Simulation summary

In7GaTeSe7 (P3m1) by r2SCAN+rVV10 => volume 30 Å^3/atom
CrPdOSe (Pm), +3% uniaxial strain along [100] by DFT (PBEsol) => density of states N(E) averaged over approximately E_F ± 0.4 eV 0.618 states/eV per atom, largest on-site spin moment 1.910 μ_B
indium manganese tin telluride In₂MnSnTe₄ (I4̄2m), -1.6% isotropic strain within the (001) plane by MACE-MPA-0 (machine-learned potential) => volume 32 Å^3/atom
tin tungsten oxide SnWO₅ (Pmn2₁), pressurized to 6 GPa by r2SCAN meta-GGA => unit-cell parameter a 3.771 Å, cell parameter along the b axis 3.836 Å, lattice parameter c 13.18 Å, mass density 6.660 g cm⁻³, mean nearest-neighbour distance 1.871 Å, minimum first-shell coordination distance d_min of Sn 1.916 Å
Zr2Nb3N5 (R-3m) by optB88-vdW (remark: doubtful: it includes the strain energy of another functional's geometry) => heat of formation -1.6 eV per atom
SnSi₂C₃ (P3m1) by MACE-MPA-0 (machine-learned potential) => K_0 173 GPa
SnSi4Ge5 (R3m), -1.5% biaxial strain in the (0001) plane by GFN1-xTB (tight binding) => density of states N(E) averaged over approximately E_F ± 0.2 eV 0.074 states/eV per atom, strain energy 5.054 meV per atom, average in-plane stress (tensile positive) -2.125 GPa
SnScSbTe₄, ultrathin sheet by BLYP => calculated electronic band gap 0.6 eV
SiGe₁₁ (P3m1) by GFN1-xTB (tight binding) => volume 24 Å^3/atom
RuSTe (Cm), +2% biaxial strain in the (001) plane, other dimensions held by DFT (PBEsol) => density of states N(E) averaged over approximately E_F ± 0.2 eV 0.583 states/eV per atom, strain energy 12.30 meV per atom, average in-plane stress (tensile positive) 4.912 GPa
H4NF (P63mc), +1% biaxial strain in the (0001) plane by DFT-LDA => perpendicular strain ε_⊥ along the (0001) normal -1.378 %
molybdenum rhenium sulfide Mo₃ReS₈ (Pmm2), uniaxial [100] strain of +1%, laterally clamped by PBE+D3(BJ) => mean nearest-neighbour distance 2.393 Å, minimum first-shell coordination distance d_min of Mo 2.400 Å, largest Mo–ligand distance in the first coordination shell 2.436 Å
BiSb (R3m), +1.5% biaxial strain in the (11-20) plane by DFT (PBEsol) => softest optical mode frequency at q = 0 (negative if unstable) 85.04 cm-1
AlB2-type TiB2 (P6/mmm) by r2SCAN meta-GGA => volume 9 Å^3/atom [observed: volume = 8.59 Å³/atom (diffraction)]
lithium nitrate (LiNO₃) (R3̄c) by DFT (PBE) => unit-cell parameter a 4.754 Å, lattice parameter c 15.39 Å, mass density 2.280 g cm⁻³, mean nearest-neighbour distance 1.450 Å [observed: a = 4.692, c = 15.206 Å (calcite type (NaNO3 structure), hexagonal cell, 293 K), density = 2.36 g/cm³]
B1 aluminum nitride by r2SCAN meta-GGA => K_0 278 GPa [observed: bulk modulus = 221 GPa (rock-salt, high-pressure phase, zero-pressure value, energy-dispersive XRD)]
HfMoCAs (P3m1) by PET-OMAD-S (machine-learned potential) => K_0 192 GPa
AgBiO3 (R-3), -2.4% biaxial strain in the (0001) plane, other dimensions held by DFT (PBEsol) => mean nearest-neighbour distance 2.139 Å, minimum first-shell coordination distance d_min of Bi 2.111 Å, largest Bi–ligand distance in the first coordination shell 2.180 Å
w-boron nitride (P6₃mc), uniaxial [0001] strain of +1% by PET-MAD-S 1.6+D3(BJ) (machine-learned potential) => volume 6 Å^3/atom [observed: unstrained BN (F-43m): volume = 5.91 Å³/atom (diffraction)]
Ti₃Si₃N₈ (P6̄) by MACE-MPA-0 (machine-learned potential) => volume 12 Å^3/atom
gallium scandium aluminum oxide Ga₂ScAlO₆ (P4/mmm) by MACE-MPA-0 (machine-learned potential) => volume 12 Å^3/atom
GaAl2N3 (Immm), +1.6% uniaxial strain along [100], other dimensions held by r2SCAN meta-GGA => effective mass of electrons 0.38 m_0
GeC₃O₈ (C2), +1.5% isotropic strain within the (001) plane by MACE-MPA-0 (machine-learned potential) => strain energy 1.782 meV per atom, average in-plane stress (tensile positive) 1.831 GPa
intermetallic TiNbCo₄ (R3̄m) by WC => density of states N(E) averaged over approximately E_F ± 0.4 eV 1.424 states/eV per atom
SnPt2S2Te3Se, sheet, +2.4% uniaxial strain along a shortest lattice vector, other dimensions held by DFT (PBEsol) => effective mass of electrons 1.02 m_0
In₆Ga₂Se₅S₃ (P3m1), uniaxial [11̄00] strain of -1.5% by DFT-LDA => calculated electronic band gap 0.3 eV
cadmium tin magnesium oxide Cd₃Sn₂MgO₆ (P4mm), pressurized to 3 GPa by rVV10 (remark: doubtful: the gap is so narrow that the bands may be crossed or inverted) => calculated electronic band gap 0.0 eV
Ga5Al3Te8 (P3m1) by PBE0@PBE => calculated E_g^dir 2.087 eV
Sn₃SiO₈ (R3̄), uniaxial [112̄0] strain of +3% by DFT (PBE) => volume 11 Å^3/atom
K3V2F9 (P-62c) by PBE+U => unit-cell parameter a 5.978 Å, lattice parameter c 14.81 Å
intermetallic MnPt₂Al (Fm3̄m) by PET-OMat-S (machine-learned potential) => volume 15 Å^3/atom
SnO2 (P63mc) by HSEsol => calculated E_g^dir 3.079 eV [observed: SnO2 (P42/mnm): band gap = 3.5 eV (approximate)]